Computed values

With WC, we obtain for L10 FePd (at 10 GPa) a calculated electronic band gap of 0.00 eV.
Calculations on YSc4GaN6 in P4mm (at 3 GPa) with DFT (PBEsol) yield a calculated electronic band gap of 0.00 eV.
Calculations on MgZn2O3 in P3m1 (at 4 GPa) with rev-vdW-DF2 yield a calculated electronic band gap of 1.29 eV. In the lab, MgZn2O3 (alloy, P63mc) shows a band gap of 3.99 eV (film, optical transmission).
With HSE06@PBE, we obtain for MgCd5O6 in P31m a calculated electronic band gap of 1.50 eV.
With WC, we obtain for Ga2ScAlO6 in R-3 a calculated electronic band gap of 3.76 eV.
With GW (G0W0 from PBE), we obtain for SiC in P3m1 a calculated electronic band gap of 2.59 eV. Experimentally, SiC (α, P63mc) has a band gap of 2.9 eV (indirect, approximate).
With r2SCAN meta-GGA, we obtain for La2ScAlO6 in C2/m (on the lattice of La2LuAlO6) a calculated electronic band gap of 4.46 eV.
Calculations on WS2 in R3m (at 3 GPa) with LDA (VWN) yield a calculated electronic band gap of 0.74 eV. As measured, WS2 (3R, R3m) at ambient pressure has an optical gap of 2.07 eV.
With PBE0@PBE, we obtain for InGa2N3 in Cm (+2% biaxial strain in the (100) plane, other dimensions held) a calculated electronic band gap of 1.90 eV.
Calculations on Al3GaSb2As2 in Fmm2 (+1.6% biaxial strain in the (001) plane, other dimensions held) with LAK yield a calculated electronic band gap of 1.02 eV.
With r2SCAN meta-GGA, we obtain for Ti2W2AlC3 in P3m1 (+1% biaxial strain in the (0001) plane) a calculated electronic band gap of 0.00 eV.
Calculations on BiPF10 in P-1 (+2% biaxial strain in the (010) plane) with HSE06@PBE yield a calculated electronic band gap of 3.93 eV.
Calculations on PtAl2 in Fm-3m (on the lattice of PtIn2) with DFT-LDA yield a calculated electronic band gap of 0.00 eV.
Calculations on AlSb in F-43m (+3% biaxial strain in the (001) plane) with HSE06@PBE yield a calculated electronic band gap of 1.32 eV. Experimentally, unstrained AlSb (F-43m) has a band gap of 1.65 eV (indirect).
Calculations on LaAlO3 in Imma (at 9 GPa) with DFT (PBE) yield a calculated electronic band gap of 3.80 eV. In the lab, LaAlO3 (perovskite, R-3c) at ambient pressure shows a band gap of 5.6 eV.
Calculations on rock-salt NaCl in Fm-3m (at 1 GPa) with revPBE yield a calculated electronic band gap of 5.25 eV. In the lab, NaCl (NaCl structure, Fm-3m) at ambient pressure shows a band gap of 8.61 eV.
Calculations on KNbCl6 in F-43m with PBE+D3(BJ) yield a calculated electronic band gap of 2.06 eV.
Calculations on LaYAl2O6 in I-42m (+1% uniaxial strain along [001]) with DFT-LDA yield a calculated electronic band gap of 3.52 eV.
Calculations on BiVSe4 in P-6m2 with DFT-LDA yield a calculated electronic band gap of 0.00 eV.
Calculations on Ba3ZrTi2O9 in P4mm (at 5 GPa) with DFT (PBEsol) yield a calculated electronic band gap of 1.85 eV.
With DFT-LDA, we obtain for HfSSe in C2/m a calculated electronic band gap of 0.27 eV.
With PBE+D3(BJ), we obtain for Ge4S7Se in P3m1 (+3% biaxial strain in the (0001) plane) (remark: doubtful: the gap is so narrow that the bands may be crossed or inverted) a calculated electronic band gap of 0.13 eV.
With HSE03, we obtain for Al4HfTiO10 in Amm2 (+2.4% biaxial strain in the (001) plane) a calculated electronic band gap of 4.42 eV.
With PBE0, we obtain for zinc-blende GaAs a calculated electronic band gap of 1.85 eV. Experiment gives it a band gap of 1.42 eV (300 K, bulk).